DFT (r2SCAN) predicts that Bi₂Ti₃ in R-3m has a net magnetization of 0.00 μB per atom.
DFT (r2SCAN) gives potassium wolframate (K₂WO₄) in I4/mmm a volume of 14.8 Å^3/atom. In experiments on K2WO4 (C2/m), the volume is 18.36 Å³/atom (diffraction).